Computed values

Within revPBE, a (110)-oriented surface of tetragonal platinum nickel silicide (PtNiSi$_{2}$) in P4mm, #99 (9.2 Å slab) is found to have a density of states within about 0.2 eV of the Fermi energy of 0.228 states/eV per atom.
Within DFT-PBE, the (0001) surface of HfNi3 in P63/mmc (12.9 Å film) (remark: doubtful) is found to have a density of states within about 0.2 eV of the Fermi energy of 0.348 states/eV per atom.
face-centered cubic Co was studied in DFT (LDA), where its density of states within about 0.2 eV of the Fermi energy equals 1.205 states/eV per atom, its mean Fermi velocity ⟨v$_{F}$⟩ equals 3.612 10⁵ m/s, its spin polarization near the Fermi level equals -73.61 % and its maximum spin magnetic moment on a single atom equals 1.666 μB. In experiments on Co (cubic close-packed (fcc), nanocrystalline, Fm-3m), the ordered moment is 1.8 μB (film, 21.6 nm, for Co, 300 K, SQUID magnetometry).
A (11$\bar{2}$0)-oriented surface of rhombohedral TiTaCN in R3m, #160 (4.6 Å slab) was studied in DFT-PBE (remark: doubtful), where its density of states within about 0.2 eV of the Fermi energy equals 0.462 states/eV per atom.
Within DFT-PBE, a (100)-oriented surface of orthorhombic Si$_{3}$C$_{2}$Ge in Imm2, #44 (4.9 Å slab) is found to have a density of states within about 0.2 eV of the Fermi energy of 0.523 states/eV per atom.
body-centered cubic K was studied in PBE+D2, where its density of states within about 0.2 eV of the Fermi energy equals 0.738 states/eV per atom and its mean Fermi velocity ⟨v$_{F}$⟩ equals 8.365 10⁵ m/s.
Within DFT-r2SCAN, a (100)-oriented surface of epsilon-Ag$_{3}$Sn in Pmmn, #59 (11.9 Å slab) is found to have a density of states within about 0.2 eV of the Fermi energy of 0.276 states/eV per atom.
Within PBE+D3(BJ), TiS2 in P-3m1 is found to have a density of states within about 0.2 eV of the Fermi energy of 0.180 states/eV per atom and a mean Fermi velocity ⟨v$_{F}$⟩ of 3.354 10⁵ m/s.
Within r2SCAN+D3(BJ), lonsdaleite-type Sn (remark: doubtful) is found to have a density of states within about 0.2 eV of the Fermi energy of 0.029 states/eV per atom.
Within DFT-PBEsol, a (100) slab of platinum silicide (PtSi) (approx. thickness 11 Å, Ge instead of the outermost Si) is found to have a density of states within about 0.2 eV of the Fermi energy of 0.316 states/eV per atom.
Within DFT-PBEsol, the (0001) surface of hcp Ag in P63/mmc (7.2 Å film) (remark: doubtful) is found to have a density of states within about 0.2 eV of the Fermi energy of 0.312 states/eV per atom.
Within DFT (LDA), a (001) film of PaC2 (about 9 Å thick) is found to have a density of states within about 0.2 eV of the Fermi energy of 0.793 states/eV per atom.